Calculated properties

Q: What does DFT-r2SCAN give for the (010) surface of LaCoN3 (space group C2/m) (8.0 Å film)?
A: The ionization energy is 2.67 eV.

Task: estimate the AM05 result for dizirconium silicide (Zr2Si) (space group No. 140).
Answer: density of states within about 0.4 eV of the Fermi level 0.605 states/eV per atom

Q: What does SG4 give for LaCaSe2 (space group No. 141)?
A: The density of states within about 0.4 eV of the Fermi level is 0.399 states/eV per atom.

Q: What does DFT-PBEsol give for Ga4Cu8Mn2TiHf (space group No. 139)?
A: The volume is 13.2 Å³/atom.

Task: estimate the DFT-r2SCAN result for CoCu2Ba2O2S2 (space group No. 139).
Answer: density of states within about 0.4 eV of the Fermi level 0.126 states/eV per atom and largest spin moment on one atom 2.426 μB
When it is measured, the ordered moment is 4.45 μB (for Co, powder neutron diffraction).

Task: estimate the HISS result for a Pb_As center in AsP (space group No. 11) (substitution level 1/16).
Answer: density of states within about 0.4 eV of the Fermi level 0.079 states/eV per atom

Task: estimate the DFT-r2SCAN result for the (101) surface of HfPd4Zn5 (space group P4/mmm) (12.1 Å film).
Answer: density of states within about 0.2 eV of the Fermi level 0.400 states/eV per atom

Q: What does rev-vdW-DF2 give for IrWO4 (space group No. 65)?
A: The density of states within about 0.2 eV of the Fermi level is 0.275 states/eV per atom.

Task: estimate the SevenNet-l3i5 (machine-learned potential) result for ZnNbSc2 (space group No. 123).
Answer: lowest optical phonon at the zone centre (negative if imaginary) 88.02 cm⁻¹

Q: What does HSE06+D3 give for an ultrathin sheet of VMgI4 (space group No. 10) (1 monolayer) (remark: doubtful)?
A: The hole mass (harmonic mean over directions) is 3.026 m_e.

Q: What does DFT-r2SCAN give for a Zn_Cu center (site 2 of 3) in Al6Cu3NiCo2 (space group No. 8) (substitution level 1/9) (remark: doubtful)?
A: The net spin moment of the cell is 3.603 μB.

Task: estimate the DFT-r2SCAN result for the (110) face of Heusler AlAu2Sc (9.2 Å slab).
Answer: surface energy 1.20 J/m2